{"formula": "YNbPd", "sg": "I4mm", "case": "(110) surface, 9.1 Å film", "xc": "DFT-PBE", "E_vac − EF [eV]": 2.75}
{"formula": "purple plague (AuAl2)", "sg": "Fm-3m", "case": "(111) surface, 10.4 Å film", "xc": "DFT (LDA)", "E_vac − EF [eV]": 4.42}
{"formula": "OsRhAl2", "sg": "Fm-3m", "case": "(110) surface, 12.7 Å film", "xc": "DFT-PBEsol", "E_vac − EF [eV]": 4.95}
{"formula": "(1 1 0) bcc potassium surface", "case": "14.9 Å slab", "xc": "DFT-PBE", "E_vac − EF [eV]": 2.38, "experimental value": "work function 2.39 eV (single crystal, (110) face)"}
{"formula": "PdNi intermetallic", "sg": "R-3m", "case": "(10-10)-oriented surface, 3.8 Å slab", "xc": "DFT-PBEsol", "E_vac − EF [eV]": 4.99}
{"formula": "PtPdZn2", "sg": "Pmmm", "case": "(110) surface, 6.6 Å film", "xc": "DFT-PBEsol", "E_vac − EF [eV]": 4.97}
{"formula": "TaSi2 (tantalum disilicide)", "case": "slab model of the (0001) surface, ≈9-Å-thick layer", "xc": "PW91", "E_vac − EF [eV]": 4.25}
{"formula": "C (carbon)", "sg": "Fmmm", "case": "atomically thin sheet, 2-layer stack", "xc": "LAK", "E_vac − EF [eV]": 4.24, "experimental value": "C (graphene, P63/mmc): work function 4.39 eV (monolayer, threshold X-PEEM)"}
{"formula": "cobalt palladium arsenide CoPdAs", "sg": "Pnma", "case": "(0 1 0)-oriented surface, 7.4 Å slab", "xc": "DFT-PBE", "E_vac − EF [eV]": 4.64}
{"formula": "IrAl intermetallic", "case": "slab model of the (110) surface, around 11 angstroms thick, outermost aluminum swapped out for zirconium", "xc": "DFT-PBE", "E_vac − EF [eV]": 3.81}
{"formula": "lithium cobalt arsenide LiCoAs", "sg": "P4/nmm", "case": "(0 0 1)-oriented surface, 12.3 Å slab", "xc": "WC", "E_vac − EF [eV]": 2.91}
{"formula": "clinocervantite (antimony tetroxide)", "case": "(0 0 1)-oriented surface, 3.9 Å slab", "xc": "DFT (r2SCAN)", "E_vac − EF [eV]": 6.29}
{"formula": "CoNiAl2", "sg": "P4/mmm", "case": "(110) surface, 4.0 Å film", "xc": "DFT (LDA)", "E_vac − EF [eV]": 4.83}
{"formula": "CdO", "sg": "Fm-3m", "case": "(001) surface, 11.9 Å film", "xc": "PBE+D3(BJ)", "E_vac − EF [eV]": 5.04}
{"formula": "(11-20) ordered Ta0.5Nb0.5C surface", "sg": "R-3m", "case": "7.9 Å slab", "xc": "DFT-PBEsol", "E_vac − EF [eV]": 3.99}
{"formula": "SiSSe", "case": "substitutional bismuth impurity at the selenium site in a sheet, 1-in-12 replacement", "xc": "DFT-PBE", "remark": "doubtful", "E_vac − EF [eV]": 5.17}